DFT results

HSE06@PBE predicts that ordered Na0.25Cs0.75Br0.25I0.25Cl0.5 (#123) has a theoretical minimum direct band gap of 4.550 eV. DFT (PBE) gives PbSi7C8 (#156) (remark: doubtful: the gap is so narrow that the bands may be crossed or inverted) a theoretical minimum direct band gap of 0.891 eV. SCAN gives cubic K2SnCl6 (Fm-3m) (+2% uniaxial strain along [111], other dimensions held) a theoretical minimum direct band gap of 2.961 eV. HSEsol predicts that a 2D slab of ordered Mo0.5W0.5S2 (+4.5% uniaxial strain in its plane, at right angles to a shortest lattice vector, other dimensions held) has a theoretical minimum direct band gap of 1.995 eV. HSEsol gives ordered Sr0.5Ca0.5TiO3 (#121) a theoretical minimum direct band gap of 3.641 eV. DFT (r2SCAN) gives ordered Ge0.25Si0.75O2 (#81) (+1.5% biaxial strain in the (001) plane) a theoretical minimum direct band gap of 5.880 eV. rev-vdW-DF2 predicts that WSeTe (#187) (+1% biaxial strain in the (0001) plane) (remark: doubtful: the gap is so narrow that the bands may be crossed or inverted) has a theoretical minimum direct band gap of 0.041 eV. GW (G₀W₀@PBE) gives h-BN (#194) (+1% biaxial strain in the (0001) plane, other dimensions held) a theoretical minimum direct band gap of 4.807 eV. Measurements on BN (hexagonal (layered), P63/mmc) find a smallest direct gap of 6.42 eV (film, 300 K, photocurrent excitation spectroscopy).